| Compound | Space group | Case | Functional | Remark | Calculated widest gap near the Fermi level [eV] | Calculated gap between filled and empty levels [eV] | experimental value |
|---|---|---|---|---|---|---|---|
| PtTeCl2 | P21/m | O substituting for Cl (1-fold site), 1 in 16 | rVV10 | doubtful: the moment doesn't fit the electron count, so bands are partly filled on this k-mesh | 0.827 | 0.000 | - |
| rhombohedral CoLaO3 | - | - | DD-RSH-CAM | - | 4.132 | 4.132 | band gap 0.3 eV (at an unstated temperature, by optical conductivity) |